[MACE-MPA-0 (a learned potential that was trained on PBE), at its own relaxed structure and not DFT's] potassium tetrasilicate [P63/m, #176]: energy of formation = -2.57 eV/atom; vs experiment: K2Si4O9 (P-1): formation enthalpy = -4310 kJ/mol, or -2.98 eV/atom (298 K, thermochemical tables)
[HSEsol] hexagonal Mn3Ge: energy of formation = -0.10 eV/atom
[hybrid DFT (HSE06)] manganese germanium diarsenide [I-42d, #122]: lattice constant a = 5.878 Å, lattice constant c = 11.104 Å
[rVV10] potassium triniobate [Cmcm, #63]: volume = 15.3 Å³/atom; vs experiment: volume = 14.91 Å³/atom (diffraction)
[rVV10] half-Heusler ErPdBi: energy of formation = -0.86 eV/atom
[an optimally tuned hybrid] samarium scandate [Pnma, #62], on the r2SCAN structure (remark: 4f levels left out): calculated least direct gap = 6.92 eV; vs experiment: SmScO3 (Pnma): band gap = 5.55 eV (film, ellipsometry)
[G0W0 from r²SCAN] Ag2PdO2 [Immm, #71], on the r2SCAN structure: calculated band gap = 0.96 eV
[an optimally tuned hybrid] rock-salt lithium chloride, on the r2SCAN structure: calculated least direct gap = 9.88 eV; vs experiment: band gap = 9.5 eV (rock-salt, approximate)
[r²SCAN+rVV10] HgSb4S8 [C2/c]: volume = 24.1 Å³/atom; vs experiment: volume = 24.23 Å³/atom (diffraction)
[r²SCAN0] C14 TaFe2: net moment = 1.66 μB/atom
[MS2] LuNi [Pnma, #62]: lattice constant a = 6.823 Å, lattice constant b = 4.028 Å, lattice constant c = 5.273 Å
[r²SCAN0] chromium germanium carbide MAX phase (remark: in its own antiferromagnetic order): net moment = 0.00 μB/atom
[SCAN] lanthanum phosphate [P21/c, #14]: volume = 12.8 Å³/atom; vs experiment: volume = 12.74 Å³/atom (diffraction)
[revPBE+D3] C15 HfZn2 [Fd-3m, #227]: lattice constant a = 7.220 Å; vs experiment: a = 7.32 Å (diffraction)
[revPBE+D3] farringtonite trimagnesium phosphate [P21/c, #14]: volume = 12.2 Å³/atom; vs experiment: volume = 12.24 Å³/atom (296 K, diffraction)
[HSEsol] lead germanate [P3, #143]: lattice constant a = 10.212 Å, lattice constant c = 10.640 Å; vs experiment: a = 10.19, c = 10.624 Å (diffraction)